## Y<sub>2</sub>Pd<sub>21</sub>Si<sub>6</sub> (yttrium palladium silicide) (space group Fm-3m)
r²SCAN results
heat of formation: -0.7 eV atom⁻¹

## Ba<sub>2</sub>NiSi<sub>3</sub> (barium nickel silicide) (space group P-62m)
r²SCAN results
real permittivity ε′ at 633 nm: 4.2
imaginary part of the dielectric function at 633 nm: 8.4

## Sc-Pt-Sn compound ScPtSn (space group P-62m)
r²SCAN results
remark: metallic, and in good metals electrons carry most of the heat
B/G ratio: 2.52
P-wave velocity V<sub>P</sub>: 4.42 km s⁻¹
shear wave velocity: 2.25 km s⁻¹
average elastic wave velocity v<sub>m</sub>: 2.52 km s⁻¹
Debye temperature θ<sub>D</sub>: 279 K
κ<sub>L</sub>,min: 0.69 W/m-K

## Tl<sub>3</sub>TbBi<sub>2</sub>S<sub>6</sub> (thallium terbium bismuth sulfide) (space group C2/m)
r²SCAN+rVV10 results
DOS effective mass m<sub>d</sub>* of the conduction band: 0.35 mₑ
N<sub>c</sub> at 300 K: 5.3e+18 cm⁻³
energy separation to the next conduction band: 0.95 eV
effective mass of holes: 0.85 mₑ
m<sub>h</sub>* (DOS): 0.89 mₑ
N<sub>v</sub> at 300 K: 2.1e+19 cm⁻³

## SrSbS<sub>2</sub>F (space group P4/nmm)
r²SCAN+SOC results
VB spin splitting: 0.00 meV
k-linear spin-splitting coefficient of the valence band: 0.00 eV Å
spin-orbit-induced spin splitting in the conduction band: 0.00 meV
spin-splitting coefficient α<sub>CB</sub>: 0.00 eV Å

## cubic perovskite KMnCl<sub>3</sub>
r²SCAN+U results
average Bader volume of K: 23.1 Å³
average Bader volume of Mn: 10.9 Å³
average Bader volume of Cl: 31.0 Å³

## Cr3S4 (space group P63/m)
HSE results
theoretical band gap E<sub>g</sub>: 0.0 eV

## Ni<sub>4</sub>AmO<sub>8</sub> (nickel americium oxide) (space group C2/m)
r²SCAN+U results
heat of formation: -1.4 eV atom⁻¹

## Rb2PbNb2O7 (space group Imm2)
r²SCAN results
EFG tensor eigenvalue V<sub>zz</sub> for Nb: -8.82 ×10²¹ V/m²
quadrupole asymmetry parameter for niobium: 0.70
modulus of the niobium nuclear quadrupole coupling e²Qq/h: 68.3 MHz
highest zero-field quadrupole resonance frequency of the Nb nuclei: 10.9 MHz

## BaAu2Sn2 (space group I4/mmm)
r²SCAN results
ρλ along the worst axis: 26.0 ×10⁻¹⁶ Ω m²

## Cs<sub>2</sub>CaCuCl<sub>6</sub> (cesium calcium copper chloride) (space group I4/mmm)
HSE results
theoretical band gap E<sub>g</sub>: 2.5 eV

## La2MgCoZn (space group P4/mmm)
r²SCAN results
La 5d orbital occupancy per atom: 2.6
centroid of the occupied La 5d PDOS (E<sub>F</sub> = 0): -1.87 eV
La 4f orbital occupancy per atom: 0.2
centroid of the occupied La 4f PDOS (E<sub>F</sub> = 0): -1.34 eV
Co 3d orbital occupancy per atom: 8.0
centroid of the occupied Co 3d PDOS (E<sub>F</sub> = 0): -1.94 eV

## La<sub>2</sub>CoPdO<sub>6</sub> (lanthanum cobalt palladium oxide) (space group R-3)
r²SCAN+U shifted to the HSE06 gap results
index of refraction at 589 nm for light polarized perpendicular to the c-axis: 3.07
refractive index n<sub>c</sub> at 589 nm: 3.01

## Nb<sub>5</sub>Si<sub>3</sub> (niobium silicide) (space group I4/mcm)
r²SCAN results
volume per atom: 16 Å³/atom
expt.: volume = 16.03 Å³/atom (diffraction)

## Mg<sub>2</sub>HfO<sub>4</sub> (magnesium hafnium oxide) (space group Fd-3m)
r²SCAN results
hydrostatic pressure coefficient of the energy gap: 32.5 meV/GPa
theoretical band gap volume deformation potential: -5.13 eV
theoretical hydrostatic deformation potential of the lowest direct gap (dE/d ln V): -6.24 eV
incompressibility K: 158 GPa

## Sr3Ca4Mg (space group P4/mmm)
r²SCAN results
elastic constant C<sub>11</sub>: 26.8 GPa
elastic constant C<sub>12</sub>: 9.2 GPa
elastic constant C<sub>13</sub>: 13.6 GPa
elastic constant C<sub>33</sub>: 20.7 GPa
elastic constant C<sub>44</sub>: 13.6 GPa
elastic constant C<sub>66</sub>: 8.9 GPa

## Ca-Ni-Cu-Zn compound CaNiCuZn (space group R3m)
r²SCAN results
small-sphere absorption in water over the 400–700 nm range: 23 μm²/μm³
small-sphere absorption in water over the 700–1350 nm range: 6.3 μm²/μm³

## CaPd(BO<sub>3</sub>)<sub>2</sub> (space group R-3)
r²SCAN+SOC results
VB spin splitting: 0.00 meV
k-linear spin-splitting coefficient of the valence band: 0.00 eV Å
spin-orbit-induced spin splitting in the conduction band: 0.00 meV
spin-splitting coefficient α<sub>CB</sub>: 0.00 eV Å

## Co-Rh-Ir compound CoRh<sub>2</sub>Ir<sub>2</sub> (space group Immm)
r²SCAN results
total DOS at the Fermi energy calculated with SOC: 1.09 per eV per atom
cohesive energy with SOC: 5.58 eV atom⁻¹

## LaTa3O9 (space group C2/m)
r²SCAN results
elastic constant C<sub>46</sub>: 4.4 GPa

## K<sub>2</sub>NaLiTe<sub>2</sub> (potassium sodium lithium telluride) (space group Ibam)
r²SCAN+rVV10 results
volume per atom: 32 Å³/atom

## Ba<sub>7</sub>SrCu<sub>7</sub>CoO<sub>24</sub> (space group R3m)
r²SCAN results
Ba 5d PDOS at E<sub>F</sub> (states/eV/Ba atom): 0.031
Sr 4d PDOS at E<sub>F</sub> (states/eV/Sr atom): 0.029
Cu 3d PDOS at E<sub>F</sub> (states/eV/Cu atom): 0.39
Co 3d PDOS at E<sub>F</sub> (states/eV/Co atom): 0.31
O 2p PDOS at E<sub>F</sub> (states/eV/O atom): 0.87

## U<sub>3</sub>Co<sub>3</sub>Sb<sub>4</sub> (uranium cobalt antimonide) (space group I-43d)
r²SCAN results
average Bader volume of U: 21.0 Å³
average Bader volume of Co: 14.5 Å³
average Bader volume of Sb: 25.0 Å³

## Cu<sub>3</sub>SeAt (space group Cm)
r²SCAN+rVV10 results
EFG tensor eigenvalue V<sub>zz</sub> for Se: 4.67 ×10²¹ V/m²
quadrupole asymmetry parameter for selenium: 0.06
EFG tensor eigenvalue V<sub>zz</sub> for At: 70.8 ×10²¹ V/m²
quadrupole asymmetry parameter for astatine: 0.94

## Cs-Ag-Bi compound Cs<sub>2</sub>AgBi (space group Cmcm)
r²SCAN+rVV10 shifted to the HSE06 gap results
real part of the refractive index for E ∥ a at 589 nm: 3.11
index of refraction along b at a wavelength of 589 nm: 4.61
refractive index n<sub>c</sub> at 589 nm: 4.25

## Sc-Pd-Cu-Al compound Sc<sub>4</sub>Pd<sub>2</sub>CuAl (space group R-3m)
r²SCAN results
remark: metallic, and in good metals electrons carry most of the heat
B/G ratio: 2.60
P-wave velocity V<sub>P</sub>: 5.31 km s⁻¹
shear wave velocity: 2.68 km s⁻¹
average elastic wave velocity v<sub>m</sub>: 3.00 km s⁻¹
Debye temperature θ<sub>D</sub>: 341 K
κ<sub>L</sub>,min: 0.86 W/m-K

## CaPbIn2O6 (space group R3)
r²SCAN shifted to the HSE06 gap results
long-wavelength index of refraction: 2.08
high-frequency dielectric constant: 4.32
refractive index at 589 nm: 2.18
static electronic birefringence: 0.059
refractive-index anisotropy at 589 nm: 0.064
E<sub>onset</sub> (direct absorption, α = 1/μm): 2.81 eV

## TlLaP<sub>2</sub>S<sub>6</sub> (space group P2<sub>1</sub>/c)
r²SCAN+rVV10 results
DOS effective mass m<sub>d</sub>* of the conduction band: 4.1 mₑ
N<sub>c</sub> at 300 K: 2.1e+20 cm⁻³
energy separation to the next conduction band: 0.00 eV
effective mass of holes: 2.5 mₑ
m<sub>h</sub>* (DOS): 4.1 mₑ
N<sub>v</sub> at 300 K: 2e+20 cm⁻³

## Ni-Zn compound Ni<sub>5</sub>Zn (space group P-62m)
r²SCAN results
EFG tensor eigenvalue V<sub>zz</sub> for Zn: 0.60 ×10²¹ V/m²
quadrupole asymmetry parameter for zinc: 0.00
modulus of the zinc nuclear quadrupole coupling e²Qq/h: 1.76 MHz
highest zero-field quadrupole resonance frequency of the Zn nuclei: 0.528 MHz

## Li<sub>4</sub>Mn<sub>3</sub>Cr(PO<sub>4</sub>)<sub>4</sub> (space group Pm)
r²SCAN+U results
Weiss temperature θ<sub>W</sub>: -44 K

## Yb-Hg compound YbHg<sub>3</sub> (space group P6<sub>3</sub>/mmc)
r²SCAN results
rigidity modulus: 12.9 GPa
Young's modulus: 35.7 GPa
Poisson's ratio (μ): 0.38
ρ<sub>calc</sub>: 13.4 g/cm^3
incompressibility K: 50.5 GPa
A<sub>U</sub>: 0.74

## Ca-Y-Cu compound CaY<sub>4</sub>Cu<sub>5</sub> (space group P4/mmm)
r²SCAN results
average Bader volume of Ca: 15.1 Å³
average Bader volume of Y: 16.7 Å³
average Bader volume of Cu: 25.7 Å³